## orthorhombic ScZr₄In (Cmmm, no. 65)
PET-MAD-S 1.6 (machine-learned potential) results
E_form: -0.19 eV/atom

## orthorhombic Zr₂ScNi₃ (Immm, no. 71)
MACE-MPA-0 (machine-learned potential) results
lowest ω_opt(Γ) (< 0 if imaginary): 80.36 cm⁻¹

## tetragonal Th₂CrSnN₂As₂ (P-4m2, no. 115)
DFT (PBEsol) results
E_form: -0.94 eV/atom

## SbI3 (P-31m)
rVV10 results
cell volume per atom: 41.5 Å³/atom
lab value: SbI3 (R-3): volume = 42.20 Å³/atom (diffraction)

## tetragonal Pb₆Hg₂TeSSe₆ (I4mm, no. 107)
SevenNet-0 (machine-learned potential) results
lowest ω_opt(Γ) (< 0 if imaginary): -53.38 cm⁻¹

## monoclinic C₆H₈N₂O₄ (P2₁/c, no. 14)
vdW-DF3-opt2 results
cell volume per atom: 9.5 Å³/atom
lab value: volume = 10.07 Å³/atom (296 K, diffraction)

## trigonal HgMnTe₂ (P3m1, no. 156)
hybrid DFT (HSE06) results
remark: not the ground state
magnetic moment per atom: 1.25 μ_B/atom

## HgZn3S4 (Amm2), Imm2 order
PET-OMAD-S (machine-learned potential) results
relative energy E_rel (reference: P-43m ordering): 7.438 meV per atom